Calculated properties

NbAs in I41md (-0.75% uniaxial strain along [110]) was studied in DFT-r2SCAN, where its unit cell dimension a equals 3.443 Å, its lattice parameter c equals 11.83 Å, its mass per unit volume equals 7.952 g/cc, its average nearest-neighbor distance ⟨dNN⟩ equals 2.615 Å, its minimum first-shell distance around As equals 2.615 Å and its maximum first-shell As–neighbour separation r_max equals 2.632 Å. In the lab, unstrained NbAs (tetragonal, I41md) shows a = 3.454, c = 11.684 Å (powder, 300 K, synchrotron XRD) and a density of 7.93 g/cm³.
Within DFT-HSE06, tetragonal FePdAl2 in P4/mmm, tetragonal (keeping the FeNiAl2 lattice) (remark: without LO-TO splitting) is found to have an ω_max(Γ) of 523 1/cm.
trigonal VSn2PtSe8 in P3m1, trigonal was studied in r²SCAN+rVV10, where its electronic density of states near the Fermi level (within about 0.4 eV) equals 0.286 states/eV per atom, its spin polarization around the Fermi energy equals 68.18 % and its maximum atom-resolved spin moment equals 1.693 μ_B.
orthorhombic HfTaNbWSi2 in Ama2, orthorhombic was studied in DFT-PBEsol, where its formation enthalpy equals -0.54 eV/atom.
CaAuSb in P63mc (+0.8% biaxial strain in the (10-10) plane) was studied in DFT-r2SCAN, where its E_strained − E_unstrained equals 0.773 meV per atom and its mean in-plane stress σ∥ (positive = tensile) equals 0.647 GPa.
Within rev-vdW-DF2, trigonal HfTi2Te6 in P-31m, trigonal ((0001)-plane biaxial strain: -1.2%) (remark: doubtful: the average over energy may be far from the value at the Fermi level itself, and can even change the other way) is found to have an electronic density of states near the Fermi level (within about 0.2 eV) of 0.489 states/eV per atom.
RhCo3 in P-6m2 (on the lattice of FeCo3) was studied in MVS, where its electronic density of states near the Fermi level (within about 0.2 eV) equals 0.762 states/eV per atom, its ⟨vF⟩ equals 4.108 10⁵ m/s, its spin polarization around the Fermi energy equals -62.92 % and its maximum atom-resolved spin moment equals 1.874 μ_B.
tetragonal Sc5PdSi4 in P4/mmm, tetragonal was studied in HSE12+SOC, where its cell volume per atom equals 18.0 Å³/atom.
rhombohedral LiZn5Ga4 in R-3m, rhombohedral was studied in DFT-PBEsol (remark: doubtful: it relaxed to a cell whose proportions differ from the given one's by over 8%; without LO-TO splitting), where its ω_max(Γ) equals 365 1/cm.
Within DFT-HSE06, Hf2ScN in P63/mmc (remark: without LO-TO splitting) is found to have an ω_max(Γ) of 484 1/cm.
Within DFT-r2SCAN, triclinic CsRbLi2SnO4 in P-1, triclinic is found to have a me* of 0.46 m₀.
tetragonal Ru6SiSb in P4/mmm, tetragonal was studied in MACE-MPA-0 (machine-learned potential), where its B0 equals 239 GPa.
rhombohedral Mg2Zn3SSe4 in R3m, rhombohedral ((10-10)-plane biaxial strain: +3%) was studied in DFT-r2SCAN, where its orientationally averaged effective hole mass (harmonic average) equals 0.415 m₀, its E_strained − E_unstrained equals 12.98 meV per atom and its mean in-plane stress σ∥ (positive = tensile) equals 2.951 GPa.
tetragonal ZrSnSi2O8 in I-4, tetragonal ((001)-plane biaxial strain: +1.5%) was studied in DFT-HSE06, where its theoretical lowest direct bandgap equals 4.622 eV and its median optical transition energy E_med equals 11.34 eV.
Within vdW-DF2, RbCl in Fm-3m (on the lattice of KCl) is found to have a Hill shear modulus of 11.07 GPa, a Hill-averaged Young's modulus of 30.25 GPa, a stiffness matrix element C11 of 92.61 GPa, a stiffness matrix element C12 of 10.19 GPa and a stiffness matrix element C44 of 2.57 GPa. When unstrained RbCl (Fm-3m) is measured, the Young's modulus is 19 GPa (polycrystal, 298 K), the C11 is 37.49 GPa (single crystal, 259 K), the C12 is 6.47 GPa (295 K) and the C44 is 4.66 GPa (single crystal, 304 K). When unstrained RbCl (rock salt, Fm-3m) is measured, the shear modulus is 7.64 GPa (300 K, Hill average of single-crystal elastic constants, ultrasonic pulse).
orthorhombic C7BrF4N in Pna2_1, orthorhombic (pressurized to 4 GPa) was studied in HSE06+D3, where its maximum first-shell Br–neighbour separation r_max equals 1.842 Å and its volume change equals -18.35 %.